{"formula": "Nb5GaSn2", "sg": "I4/mcm", "xc": "r2SCAN+rVV10", "total magnetic moment per atom [μB/atom]": 0.0}
{"formula": "AgNbO3 (silver niobate)", "sg": "#161", "xc": "r2SCAN", "static k value": 49, "lab value": "AgNbO3 (Pbcm): static permittivity = 120 (powder, dielectric measurement at 1 MHz)"}
{"formula": "Zn2GeS2", "sg": "#44", "case": "temperature: 300", "xc": "Boltzmann equation in r2SCAN", "Tr(κ_L)/3 (r2SCAN, T = 300 K) [W/m-K]": 16.9, "r2SCAN BTE mode-averaged phonon linewidth normalized by frequency at 300 K [%]": 1.75, "fractional contribution of intermode tunnelling to κ_ph at T = 300 K from the phonon Boltzmann equation in r2SCAN [%]": 2.65}
{"formula": "(NO)(PF6)", "sg": "P1", "xc": "BSE on r2SCAN", "linear dichroism at the O 1s absorption edge [Mb]": 15.51, "redshift of the first oxygen K-edge peak from the conduction band onset by the Bethe-Salpeter equation [eV]": 8.0}
{"formula": "Sr2CuO3 (distrontium cuprate)", "sg": "#71", "xc": "r2SCAN+U", "density [g cm⁻³]": 5.47, "energy above the lowest-energy combination of other phases [meV/atom]": -30}
{"formula": "Cs3CdGaS4", "sg": "#19", "xc": "HSE06", "calculated direct gap E_g^dir [eV]": 3.55, "density [g cm⁻³]": 3.73, "energy above the lowest-energy combination of other phases [meV/atom]": -8}
{"formula": "CaHfZrN3", "sg": "#164", "xc": "r2SCAN", "total magnetic moment per atom [μB/atom]": 0.0}
{"formula": "CaMgN", "sg": "#12", "xc": "r2SCAN", "G-modulus [GPa]": 24, "Young's modulus E [GPa]": 61}
{"formula": "Mn4Al3Si5", "sg": "#5", "xc": "r2SCAN", "density [g cm⁻³]": 5.12, "atomization energy per atom [eV per atom]": 4.13}
{"formula": "Mg2ZnSbAs", "sg": "P3m1", "xc": "HSE06", "calculated band gap [eV]": 0.4}
{"formula": "NaSrHgBi", "sg": "#131", "xc": "strained cells' levels (r2SCAN, without spin-orbit coupling)", "DP constant for holes [eV]": 2.5}
{"formula": "BaTc2B2", "sg": "#139", "xc": "PBEsol", "E_form [eV per atom]": -0.1}
{"formula": "Pd5Au2O8", "sg": "P21/c", "xc": "PBEsol", "cell volume per atom [Å3/atom]": 13}
{"formula": "Zn3Te2Se(010) surface", "sg": "#9", "xc": "r2SCAN+rVV10", "γ_surf [J m⁻²]": 0.5}
{"formula": "Cu2Ga2Se3S", "sg": "C2", "xc": "HSE06", "calculated direct gap E_g^dir [eV]": 1.55, "density [g cm⁻³]": 5.22, "energy above the lowest-energy combination of other phases [meV/atom]": 5, "lab value": "CuGaS0.5Se1.5 (alloy, I-42d): band gap = 1.87 eV (experimental value quoted from Samanta)"}
{"formula": "perovskite CdVO3", "sg": "Pnma", "xc": "r2SCAN+U, with HSE06's ε∞", "highest zone-centre vibrational frequency including the LO shift [cm-1]": 800, "highest principal index of refraction": 2.61}
{"formula": "Fe3Cu(211) surface", "sg": "#225", "xc": "r2SCAN", "γ_surf [J m⁻²]": 2.3}
{"formula": "cubic GaV4S8", "xc": "r2SCAN", "E_form [eV per atom]": -1.1}
{"formula": "Ba2RuO5", "sg": "#107", "xc": "r2SCAN", "lattice thermal conductivity along the a axis at 300 K from the Boltzmann transport equation with r2SCAN [W/m-K]": 1.79, "κ_L along b at 300 K (r2SCAN, phonon BTE) [W/m-K]": 1.79, "c-axis lattice thermal conductivity at 300 K from the Boltzmann transport equation with r2SCAN [W/m-K]": 2.17, "mean free path above which phonons carry half of the heat at 300 K (Boltzmann transport, r²SCAN) [nm]": 12.2, "isotopically pure average lattice thermal conductivity at 300 K (r2SCAN, BTE) [W/m-K]": 1.93, "four-phonon contribution to the total scattering rate of heat-carrying phonons at 300 K (BTE, r2SCAN) [%]": 9.8}
{"formula": "Ti4O3N", "sg": "Pm-3m", "xc": "r2SCAN", "G-modulus [GPa]": 111, "Young's modulus E [GPa]": 287}
{"formula": "LiZr3Co3SnBi2", "sg": "#156", "case": "temperature: 900, bands: hse06, carriers: holes, doping: 19", "xc": "strained cells' levels (r2SCAN, without spin-orbit coupling)", "DP constant for holes [eV]": 1.9}
{"formula": "BaHfS3 (barium hafnium sulfide)", "sg": "#148", "xc": "r2SCAN", "density [g cm⁻³]": 5.08, "energy above the lowest-energy combination of other phases [meV/atom]": 72, "atomization energy per atom [eV per atom]": 5.52}
{"formula": "Ti6ON", "sg": "P-31c", "xc": "r2SCAN", "compression modulus [GPa]": 165}
{"formula": "Sn4S5", "sg": "P213", "xc": "r2SCAN+rVV10", "calculated band gap [eV]": 1.4}
{"formula": "fingerite (Cu11V6O26)", "xc": "r2SCAN+U", "compression modulus [GPa]": 79}
{"formula": "WMo6(11-23) surface", "sg": "#166", "xc": "r2SCAN+D4", "γ_surf [J m⁻²]": 3.6}
{"formula": "ZnPt3O7", "sg": "Pnma", "xc": "r2SCAN", "density [g cm⁻³]": 9.23, "atomization energy per atom [eV per atom]": 4.25}
{"formula": "KTP-type KGa(PO4)F", "xc": "r2SCAN", "total magnetic moment per atom [μB/atom]": 0.0}
{"formula": "Mg5Al6O14", "sg": "#2", "xc": "r2SCAN", "density [g cm⁻³]": 3.60, "energy above the lowest-energy combination of other phases [meV/atom]": 43, "atomization energy per atom [eV per atom]": 5.96}
{"formula": "Cs2AgSbSe4", "sg": "Fddd", "case": "temperature: 300", "xc": "Boltzmann equation in r2SCAN+rVV10", "r2SCAN BTE mode-averaged phonon linewidth normalized by frequency at 300 K [%]": 15.86}
{"formula": "Ta2VN5", "sg": "Cmcm", "xc": "r2SCAN", "compression modulus [GPa]": 219}
{"formula": "BaPd5Sb4(210) surface", "sg": "#85", "xc": "r2SCAN", "WF [eV]": 4.3}